According to r2SCAN, trigonal S₂Se₄TiZr₂ [P3m1] (remark: doubtful: it includes the strain energy of another functional's geometry) has a formation energy of -1.5 eV per atom.

At the PBEsol level, tetragonal Ir₂TaV [I4̄m2] (on the lattice of TaCoIr2) (remark: without LO-TO splitting) shows an ω_max(Γ) of 300 1/cm.

According to r2SCAN, tetragonal Al₃AsP₂ [I4̄m2] (+1% biaxial strain in the (001) plane) has a unit-cell edge length a of 3.957 Å, a c-axis lattice parameter of 16.45 Å, a theoretical density of 2.809 g/cm³, a ⟨dNN⟩ of 2.398 Å, a minimum first-shell coordination distance d_min of As of 2.444 Å and a maximum first-shell As–neighbour separation r_max of 2.444 Å.

According to TM, rhombohedral Br₆Cu₂Mo [R3̄] has a net spin moment of 0.2 Bohr magnetons per atom.

According to HSE06, tetragonal ordered SrCdSi₀.₅Ge₀.₅ [P4mm] (remark: doubtful: it includes the strain energy of another functional's geometry) has a formation energy of -0.4 eV per atom.

According to r2SCAN, L12 FePt3 [Pm-3m] (remark: not the ground state) has a computed band gap of 0.0 eV.

At the r2SCAN level, Lu2Si2O7 [Fd-3m] shows a volume per atom of 10 Å³ per atom. Experiment gives Lu2Si2O7 (C2/m) a volume of 12.51 Å³/atom (293 K, diffraction).

At the SevenNet-0 (machine-learned potential) level, K2Li2TiSe4 [C222] shows a volume per atom of 28 Å³ per atom.

According to PBEsol, hexagonal NiSbZr [P6₃mc] (on the lattice of TiNiSb) has a ρλ figure of merit for c-axis transport of 10.24 10⁻¹⁶ Ω m².

At the r2SCAN level, monoclinic ordered Cd₀.₅Hg₀.₂₅Zn₀.₂₅S₀.₇₅Se₀.₂₅ [Pm] shows a computed band gap of 1.0 eV.

At the PET-OMAD-S (machine-learned potential) level, rhombohedral BMg [R3̄m] (remark: without LO-TO splitting) shows an ω_max(Γ) of 779 1/cm.

According to PBEsol, rhombohedral As₃KMg₄ [R3̄m] has an effective mass of electrons of 0.12 m_0.

According to r2SCAN, RuPt2Li [P4/mmm] has an intrinsic resistivity at 300 K of 15 μΩ-cm.

At the r2SCAN level, tetragonal Ga₂MgN₄Sn [I4̄2m] shows a direction-averaged hole mass mh (harmonic mean) of 0.421 m_0.

According to PET-OMAD-S (machine-learned potential), orthorhombic AgAl₇ [Cmmm] (remark: without LO-TO splitting) has an ω_max(Γ) of 312 1/cm.

At the HSE06 level, trigonal Cd₃Hg₃S₂Se₄ [P3m1] shows a computed band gap of 0.6 eV.

At the PBEsol+D3 level, CsBaCl3 [P4/mbm] shows a volume per atom of 38 Å³ per atom.

According to r2SCAN+rVV10, rhombohedral BGaTa₂ [R3m] (remark: doubtful: it includes the strain energy of another functional's geometry) has a formation energy of -0.5 eV per atom.

According to optPBE-vdW, MnPd2Pb [Fm-3m] (on the lattice of MnPd2Sn) has a net spin moment of 1.1 Bohr magnetons per atom.

At the LAK level, monoclinic LaMg₂Zn₂ [C2/m] shows a DOS near EF (about ±0.2 eV) of 0.601 states/eV per atom.

At the MS-B86bl level, trigonal Al₉TiY₂ [P3̄m1] shows a volume per atom of 18 Å³ per atom.

According to MACE-MPA-0 (machine-learned potential), trigonal ordered Mg₀.₁₂₅Zn₀.₈₇₅O [P3m1] (+3% biaxial strain in the (0001) plane) has a volume per atom of 13 Å³ per atom.

According to MS0, monoclinic BeCdGeO₂S₂ [C2] has an effective mass of electrons of 0.26 m_0.

At the r2SCAN+D4 level, orthorhombic BaAl₂O₄ (barium aluminum oxide) [Ama2] shows a static dielectric constant κ of 10.